antiperovskite La3InN (Pm-3m): theory against experiment

Volume. Calculations give 26.78 Å³/atom with MACE-MPA-0 (machine-learned potential), 27.18 Å³/atom with PBE, 26.2 Å³/atom with vdW-DF-cx, 27.16 Å³/atom with r2SCAN, 27.59 Å³/atom with optB88-vdW, 25.97 Å³/atom with PBEsol, 27.2 Å³/atom with SevenNet-l3i5 (machine-learned potential), 27.08 Å³/atom with HSE06, 26.81 Å³/atom with r²SCAN+rVV10, 26.47 Å³/atom with PET-OMAD-S (machine-learned potential), 26.76 Å³/atom with TPSS, 25.31 Å³/atom with LDA, 27.13 Å³/atom with HISS and 26.51 Å³/atom with AM05. Experiment gives 26.96 Å³/atom (diffraction).

Density. Calculations give 6.67 g/cm³ with PBE, 6.67 g/cm³ with r2SCAN, 6.976 g/cm³ with PBEsol and 6.76 g/cm³ with r²SCAN+rVV10. Experiment gives 6.821 g/cm³ (cubic, calculated from X-ray lattice parameter).

Lattice constant a. Calculations give 5.138 Å with r2SCAN, 5.064 Å with PBEsol and 5.138 Å with PBE. In the lab it is 5.128 Å (diffraction), 5.11 Å (experimental value quoted from Zhao et al.), 5.102 Å (single crystal, single-crystal diffraction) and 5.129 Å (powder X-ray diffraction).